Simulation summary

| Formula | Space group | Case | Theory | Remark | Result | lab value |
|---|---|---|---|---|---|---|
| PbSiO4 | I41md | - | r2SCAN | doubtful | calculated VBM–CBM gap 1.2 eV | - |
| In2AlPAs2 | I-4m2 | - | PBEsol | doubtful | εs 15 | - |
| YNiSb | F-43m | - | PBEsol | - | bulk modulus 101 GPa | - |
| cubic KTaO3 | - | +2% isotropic strain within the (001) plane | PBEsol | - | atomic volume 13 Å3/atom | unstrained KTaO3 (Pm-3m): volume = 12.69 Å³/atom (298 K, diffraction) |